Ga3P2As (P3m1), +1.5% biaxial strain in the (0001) plane by PBEsol -> calculated minimum vertical band gap 1.014 eV
BaAg4Sb2 (R-3m) by PBEsol -> average DOS within approximately ±0.2 eV of the Fermi level 0.184 states/eV per atom, elastic stiffness constant C11 122.5 GPa, elastic stiffness constant C12 55.33 GPa, elastic stiffness constant C13 32.25 GPa, elastic stiffness constant C33 87.08 GPa, elastic stiffness constant C44 4.11 GPa
MoPt2-type VPt2, biaxially strained by -1% in the (001) plane by MEAM (force field) -> average volume per atom 14.3 Å^3/atom [expt.: unstrained VPt2 (Immm): volume 14.39 Å³/atom (diffraction)]
Ag2CoSiO4 (I-42m) by PBEsol -> softest optical mode frequency at q = 0 (negative if unstable) 23.42 cm-1
LiAgGeO3 (P212121) by SevenNet-0 (machine-learned potential) -> G_Hill 23.24 GPa, Young's modulus (Voigt–Reuss–Hill average) 61.99 GPa, highest zone-center phonon frequency of the computed cell 750.4 cm-1, Poisson's ratio (Voigt–Reuss–Hill average) 0.334, polycrystalline longitudinal sound velocity 4.315 km/s, transverse sound velocity vt of the polycrystalline aggregate 2.155 km/s
RhCuAl4 (P3m1) by vdW-DF-C09 -> average DOS within approximately ±0.2 eV of the Fermi level 0.397 states/eV per atom
TiV5Al2C4 (P3m1) by PBEsol -> room-temperature resistivity 21.6 micro-ohm cm
La2NiC2 (I4/mmm) by TM -> formation energy from the elements -0.04 eV/atom